Calculated properties

| compound | symmetry | system | functional | remark | result | lab value |
|---|---|---|---|---|---|---|
| sphene (calcium titanium silicate) | C2/c | - | r2SCAN meta-GGA | - | E_f -3.33 eV/atom | CaTiSiO5 (titanite, P21/c): formation enthalpy = -2603 kJ/mol (298 K) |
| rocksalt samarium monotelluride | - | 4f electrons in the valence | HSE06 hybrid DFT | - | bulk modulus B 34 GPa | bulk modulus = 40 GPa |
| Nb3Se5Cl7 | P2_1/m | - | B3LYP | it relaxed far from the starting structure | a 12.745 angstrom; b 12.789 angstrom; cell length c 11.066 angstrom; unit-cell angle β 83.04 degrees | - |
| AlLiSi2O6 | C2/c | - | MS2 | - | E_f -2.85 eV/atom | formation enthalpy = -730.1 kcal/mol, or -3.166 eV/atom (α spodumene, 298 K) |
| barringerite (diiron phosphide) | - | - | DFT (PBE) | - | a 5.800 angstrom; cell length c 3.430 angstrom | a = 5.865, c = 3.456 Å (Fe2P type) |
| Ti2CS MAX phase | - | - | BLYP | - | bulk modulus B 161 GPa | bulk modulus = 191 GPa (MAX phase) |
| Sr-åkermanite (strontium magnesium disilicate) | - | on the r2SCAN structure | PBE0 | - | calculated minimum vertical gap between the valence and conduction bands 7.36 eV | - |
| α-manganese molybdate | - | - | vdW-DF2 | - | volume per atom 15.1 Å3/atom | volume = 14.23 Å³/atom (diffraction) |
| dimorphite (As4S3) | Pnma | - | r2SCAN meta-GGA | - | a 9.406 angstrom; b 8.264 angstrom; cell length c 10.514 angstrom | a = 9.12, b = 7.99, c = 10.1 Å (diffraction, on the paper's own axes) |
| chalcopyrite FeAgSe2 | - | - | rVV10 | - | E_f -0.12 eV/atom | - |
| skutterudite rhodium triantimonide | - | - | revPBE | - | isotropic modulus of rigidity 50.4 GPa; Young's modulus (isotropic average) 126 GPa; isotropic Poisson ratio ν 0.250; elastic stiffness c11 164 GPa; elastic stiffness c12 43.4 GPa; elastic stiffness c13 43.4 GPa | - |
| alpha-lanthanum sesquisulfide | - | - | BEEF-vdW | - | a 7.662 angstrom; b 4.172 angstrom; cell length c 15.977 angstrom | a = 7.66, b = 4.22, c = 15.95 Å (diffraction, on the paper's own axes) |
| SrMgSnSe4 (strontium magnesium tin selenide) | Fdd2 | - | optB88-vdW | - | calculated E_g 1.71 eV | SrMgSnSe4 (orthorhombic): band gap = 1.8 eV |
| Hf2SnC MAX phase | P63/mmc | - | r2SCAN meta-GGA | - | a 3.337 angstrom; cell length c 14.360 angstrom | a = 3.32, c = 14.38 Å (MAX phase) |
| monoclinic lithium metaborate | - | - | r2SCAN meta-GGA | - | volume per atom 9.3 Å3/atom | volume = 9.26 Å³/atom (diffraction) |
| Co3Sn2S2 (cobalt tin sulfide) | R-3m | - | HSE06+D3 | - | spin moment of cobalt 1.23 μB | ordered moment = 0.269 μB (rhombohedral shandite-type kagome, for Co, 2 K, neutron powder diffraction) |
| zinc-blende GaP | F-43m | - | rev-vdW-DF2 | - | volume per atom 20.6 Å3/atom | volume = 20.24 Å³/atom (diffraction) |
| NaScSe2O6 | Pnma | on the r2SCAN structure | CAM-B3LYP | - | calculated minimum vertical gap between the valence and conduction bands 8.59 eV | optical gap = 5.5 eV (298 K, UV-vis diffuse reflectance) |
| rutile zinc difluoride | - | - | r2SCAN0 | - | calculated minimum vertical gap between the valence and conduction bands 7.46 eV | band gap = 7.0 eV |
| Al2Co3Si3O12 garnet | - | - | vdW-DF2 | in its own antiferromagnetic order | magnetic moment per atom 0.00 μB per atom | - |
| rock-salt LaS | Fm-3m | - | LAK | - | bulk modulus B 78 GPa | bulk modulus = 83 GPa (fcc) |
| C15 Mo2Zr | Fd-3m | - | rVV10 | - | volume per atom 18.8 Å3/atom | volume = 18.20 Å³/atom (diffraction) |
| intermetallic CeSn3 | Pm-3m | - | r2SCAN+rVV10 | - | volume per atom 25.9 Å3/atom | volume = 26.14 Å³/atom (diffraction) |
| zinc arsenide | P4_2/nmc | - | PBE0 | - | a 8.379 angstrom; cell length c 11.794 angstrom | a = 8.316, c = 11.76 Å (Zn3P2 type) |
| tetragonal Fe2B | I4/mcm | - | HSEsol | - | volume per atom 9.2 Å3/atom | volume = 9.24 Å³/atom (diffraction) |
| Zn2In2S5 (zinc indium sulfide) | R3m | - | DFT (PBE) | - | a 3.921 angstrom; cell length c 46.377 angstrom | a = 3.85, c = 46.27 Å (IIIa, 300 K) |
| rock-salt RbF | Fm-3m | - | r2SCAN meta-GGA | - | maximum Gamma-point phonon wavenumber with the LO-TO correction 273 cm⁻¹; Γ-point LO phonon wavenumber 273 cm⁻¹ | zone-centre LO phonon = 286 cm⁻¹ (infrared reflectivity oscillator fit) |
| rocksalt yttrium monosulfide | - | - | vdW-DF-cx | - | elastic stiffness c33 261 GPa; elastic stiffness c44 22.9 GPa; elastic stiffness c66 22.9 GPa | C44 = 30 GPa |
| rock-salt NaF | Fm-3m | - | BEEF-vdW | - | volume per atom 13.2 Å3/atom | volume = 12.49 Å³/atom (341 K, diffraction) |
| cubic Laves phase lanthanum dialuminide | Fd-3m | - | HSEsol | - | volume per atom 22.0 Å3/atom | - |
| scheelite-type PWO | - | - | RPBE | - | elastic stiffness c33 70.2 GPa; elastic stiffness c44 15.3 GPa; elastic stiffness c66 24.5 GPa | - |
| intermetallic Mn3Sn | P6_3/mmc | - | revPBE+D3 | - | sound velocity, longitudinal 4.98 km/s; v_T 2.74 km/s; characteristic Debye temperature Θ 375 K | - |